Pt3PdSi4 in Pm, neutral N interstitial, 32-atom cell | r2SCAN | density of states within about 0.4 eV of the Fermi level 0.209 states/eV per atom
InGaO3 in R-3, neutral In on the Ga site (In_Ga), 40-site supercell, all Δμ = 0 relative to the elemental phases | PBE | formation energy 0.91 eV
CsCl-type CoTi, (110) surface, 10.5 Å thick layer | vdW-DF2 | magnetic moment 0.16 μB/atom
In2GaAlAs4 in Cm, (010) surface, 10.5 Å thick layer | PET-OMAD-S (machine-learned potential) | surface energy 0.59 J/m2
Al2AsBi in R3m | PBE+D3 (remark: doubtful: it includes the strain energy of another functional's geometry) | formation energy -0.13 eV/atom
anti-CdI2-type Ti2O in P-3m1, (10-10) surface, 12.9 Å thick layer | optB86b-vdW | work function 3.81 eV
ZnCdBi4O12 in Pm | r2SCAN (remark: doubtful) | hole mass (harmonic mean over directions) 9.131 m_e
GeSi2N4 in P21/m, (010) surface, 4.5 Å thick layer | PBEsol | surface energy 2.75 J/m2
InAl2Sb3 in P3m1, (11-20) surface, 4.4 Å thick layer | PET-MAD-S 1.6 (machine-learned potential) | surface energy 0.49 J/m2
SnSi2Ge3 in Cm, neutral Sn interstitial, 36-atom cell | PBEsol | largest shift of a host atom 2.755 Å
elpasolite Cs2KScCl6, (110) surface, 7.8 Å thick layer | PBE | electron affinity 2.38 eV
Cd4Te3S in Pm-3m | r2SCAN | formation energy -0.40 eV/atom
TaNbAsP in Imm2, Si substitutional on As (Si_As), sublattice concentration 1/9 | PET-MAD-S 1.6 (machine-learned potential) | substitution energy 0.63 eV
Zr5Al2C3 in C2/m, B substitutional on C (B_C) (site 1 of 2), sublattice concentration 1/9 | RPBE | density of states within about 0.4 eV of the Fermi level 0.371 states/eV per atom
Ti2HfCN2 in P-3m1 | r2SCAN | formation energy -1.71 eV/atom
SrPbS2O6 in Pm | PBE | density 5.005 g/cm³ | mean distance to the nearest neighbour 1.769 Å | lattice constant a 4.513 Å | lattice constant b 5.374 Å | lattice constant c 6.507 Å | β of the conventional cell 107.0 °
YTaO4 in P21 | PBE | electron effective mass 1.41 m_e
alpha-quartz GeO2, (0001) surface, 5.7 Å thick layer | PBEsol | electron affinity 6.05 eV
CdTaVO6 in Cm, (010) surface, 7.4 Å thick layer | PBE (remark: doubtful: it includes the strain energy of another functional's geometry) | surface energy 0.66 J/m2
V2H in I41/amd, neutral missing H atom (Va_H), supercell size: 24 atoms | PBEsol | density of states within about 0.4 eV of the Fermi level 0.764 states/eV per atom
C40 TaSi2 in P6422 | r2SCAN+rVV10 | density of states within about 0.2 eV of the Fermi level 0.339 states/eV per atom
zinc-blende AlSb, (110) surface, 13.2 Å thick layer | LDA | ionization potential 5.00 eV [experiment: ionisation energy = 5.22 eV (single crystal, (110) face, 2e+17 carriers per cm³, 300 K, p-type, photoemission threshold)]
CoAs2 in P21/c, (010) surface, 5.8 Å film | PBE | calculated band gap 0.27 eV [experiment: bulk CoAs2 (P21/c): band gap = 0.35 eV (thermal gap, approximate)]
GaAl2N3 in P2, O substitutional on N (O_N) (next to 2 Al and 2 Ga), sublattice concentration 1/12 | LDA (remark: doubtful: it includes the strain energy of another functional's geometry) | substitution energy -0.75 eV
WTeMoO9 in P3m1 | PBE (remark: doubtful: it includes the strain energy of another functional's geometry) | energy of mixing from W2MoO9 and Te2MoO9 in the P-3m1 structure -25.69 meV/atom
B3 BeS | PBE+D3(BJ) | calculated band gap 4.04 eV [experiment: band gap = 5.5 eV]
gamma-TiAl, (110) surface, 11.9 Å thick layer | PBE (remark: doubtful: it includes the strain energy of another functional's geometry) | surface energy 1.61 J/m2
HfZrTiN3 in Imm2 | r2SCAN+SOC | density of states within about 0.4 eV of the Fermi level 0.395 states/eV per atom
BN in P-6m2, two-dimensional crystal, layer count 3 | non-SCC DFTB+LJ (tight binding) | calculated band gap 3.93 eV [experiment: BN (P-6m2): optical gap = 5.83 eV (film, 1 layer, UV-vis absorption)]
Zr3Si3N8 in C2 | PBE | calculated band gap 1.63 eV
W3MoS4Se4 in Pmm2, neutral Se vacancy (next to 1 Mo and 2 W), 24-atom cell, from the pure elements | PBE+D3(BJ) | formation energy 2.87 eV
Ge2N2O in Cmc21, neutral O vacancy, 30-atom cell, from the pure elements | PBE (remark: doubtful: it includes the strain energy of another functional's geometry) | formation energy 2.80 eV